We ran HSE12 on a (110)-oriented surface of orthorhombic In2AlP3 (Cmc21) (4.0 Å film) and found that its conduction band minimum below the vacuum level is 3.0 eV. When a neutral B-on-Pd antisite defect in tetragonal MgRh2PdB (P4/mmm) (30-atom cell) is calculated with OFR2, the electronic DOS in a window of about ±0.4 eV centered on the Fermi energy is 0.636 states/eV per atom. We ran HSE06 on a (111)-oriented surface of L12 VPd3 (8.9 Å film) and found that its theoretical electronic band gap is 0.0 eV. We ran PBEsol on substitutional Ba on the Ti site in cubic Ti3Sn (Pm-3m) (1 in 24) and found that its lattice parameter a is 4.157 Å, its average distance from the dopant site to its 12 nearest neighbors is 3.064 Å and its lattice volume change on a per-atom basis is 3.232 %. We ran r2SCAN on a neutral Ni-on-Ge antisite defect in tetragonal PtNiGe (P4/nmm) (24-atom cell) and found that its electronic DOS in a window of about ±0.4 eV centered on the Fermi energy is 0.411 states/eV per atom, its spin polarisation of the electronic states near the Fermi level is -34.75 %, its M_tot per cell is 2.083 μB and its largest local magnetic moment (spin contribution) is 0.982 μB. We ran PBEsol on a (110)-oriented surface of tetragonal Ti4CoZn3 (P4/mmm) (4.3 Å film) and found that its magnetic moment per atom is 0.4 μB/atom. We ran DSH on substitutional Ag on the Ca site in perovskite RbCaH3 (1 in 8) (remark: doubtful: the k-mesh, or the interpolation on it, may be too coarse) and found that its theoretical largest spacing between adjacent energy levels near the Fermi level is 1.832 eV, its theoretical ε(lowest unoccupied) − ε(highest occupied) is 1.832 eV, its M_tot per cell is 1 μB and its largest local magnetic moment (spin contribution) is 0.244 μB. We ran HISS on a (11-20)-oriented surface of hexagonal YHfPt4Ga2 (P-6m2) (6.4 Å film) and found that its electronic DOS in a window of about ±0.2 eV centered on the Fermi energy is 0.435 states/eV per atom. We ran r2SCAN on YNi4Cu8 (C2/m) and found that its electronic DOS in a window of about ±0.4 eV centered on the Fermi energy is 0.588 states/eV per atom. We ran PET-OMAD-S (machine-learned potential) on a (100)-oriented surface of monoclinic Ag3Al (C2/m) (6.0 Å film) and found that its surface formation energy is 1.2 J/m2. We ran r2SCAN on a (100)-oriented surface of monoclinic RbO2F2 (C2/m) (13.3 Å film) and found that its work function Φ is 6.3 eV. When substitutional Ag on the Cu site (site 2 of 2) in hexagonal Co7Cu3 (P-6m2) (11.1% Ag) is calculated with PBEsol, the lattice parameter a is 2.471 Å, the length of lattice vector c is 20.50 Å, the average distance from the dopant site to its 12 nearest neighbors is 2.546 Å and the lattice volume change on a per-atom basis is 1.671 %. When a sheet of orthorhombic ScSeCl (Pmmn) (2 layers) is calculated with rVV10, the conduction band minimum below the vacuum level is 4.8 eV. We ran PBEsol on orthorhombic Pd4Ni2Pt3 (Fmm2) and found that its atomic volume is 14 Å^3/atom. When a neutral Zr-on-Cu antisite defect in cubic ZrCu4Zn (F-43m) (24-atom cell, from the pure elements) is calculated with PBEsol, the E_f is 2.1 eV. When the (010) surface of Cs2BaSn2S4 (C2/m) (4.1 Å film) is calculated with r2SCAN, the surface formation energy is 0.2 J/m2. We ran AM05 on a neutral Pb vacancy (site 2 of 2) in rhombohedral LiInPb2O6 (R3) (30-atom cell, from the pure elements) (remark: doubtful: it includes the strain energy of another functional's geometry) and found that its E_f is 8.4 eV. When the (010) surface of Ca2N2I (C2/c) (8.1 Å film) is calculated with optPBE-vdW, the conduction band minimum below the vacuum level is 2.8 eV. We ran PBEsol on a neutral Ta vacancy in hexagonal Ta2RuCo3 (P63/mmc) (36-atom cell) and found that its electronic DOS in a window of about ±0.4 eV centered on the Fermi energy is 1.177 states/eV per atom, its M_tot per cell is 0.000 μB, its largest local magnetic moment (spin contribution) is 0.000 μB and its spin polarisation of the electronic states near the Fermi level is -0.11 %. We ran MACE-MPA-0 (machine-learned potential) on substitutional As on the Si site in orthorhombic ScCu2Si (Cmcm) (1 in 8) and found that its substitution energy E_sub is -0.1 eV. When Pt2Au (P-3m1) is calculated with r2SCAN, the atomic volume is 16 Å^3/atom. When substitutional Ni on the Ir site in tetragonal IrCoPt (I4mm) (1 in 18) is calculated with SOGGA, the electronic DOS in a window of about ±0.4 eV centered on the Fermi energy is 1.270 states/eV per atom, the spin polarisation of the electronic states near the Fermi level is -2.22 % and the largest local magnetic moment (spin contribution) is 1.714 μB. We ran PET-MAD-S 1.6 (machine-learned potential) on orthorhombic Mg5VRh6 (Cmmm) and found that its bulk modulus B is 129 GPa. As measured, bulk WB2 (P63/mmc) has a band gap of 0 eV (metallic, no gap). We ran HSE06 on a (11-20)-oriented surface of rhombohedral WB2 (R-3m) (11.7 Å film) and found that its theoretical electronic band gap is 0.0 eV. We ran HSE12 on a neutral Nb vacancy (next to 5 Nb and 3 Rh) in Nb4Rh (R-3m) (35-atom cell) and found that its electronic DOS in a window of about ±0.4 eV centered on the Fermi energy is 0.587 states/eV per atom. We ran DD-r2SCANH on a neutral native Pt interstitial in tetragonal Cs2PtH4 (P42/mnm) (28-atom cell) and found that its theoretical largest spacing between adjacent energy levels near the Fermi level is 4.335 eV and its theoretical ε(lowest unoccupied) − ε(highest occupied) is 4.335 eV. When substitutional Mo on the vanadium site in triclinic Bi4V2O11 (P-1) (1 in 4) is calculated with r2SCAN, the substitution energy E_sub is 2.4 eV. We ran r2SCAN on rock-salt AlP (Fm-3m) (remark: doubtful) and found that its electronic DOS in a window of about ±0.4 eV centered on the Fermi energy is 0.302 states/eV per atom. We ran HSEsol on a (110) film of Zr4N (about 11 Å thick, with Ti for the outermost Zr) (remark: doubtful: this k-mesh is coarse for a metal) and found that its work function Φ is 3.2 eV. We ran TASK on a (100)-oriented surface of tetragonal ordered Cd0.2Hg0.8S0.4Se0.6 (I-4m2) (4.3 Å film) and found that its conduction band minimum below the vacuum level is 3.6 eV. When substitutional C on the N site (site 6 of 8) in monoclinic ordered Sc0.5Ga0.125Al0.375N (Cm) (1 in 24) is calculated with r2SCAN, the M_tot per cell is 1 μB and the largest local magnetic moment (spin contribution) is 0.535 μB. When monoclinic ordered CuCNSe0.5S0.5 (Pm) is calculated with RPA@r2SCAN, the E_mix (ref. CuCNS and CuCNSe, both R3m) is 7.989 meV/atom.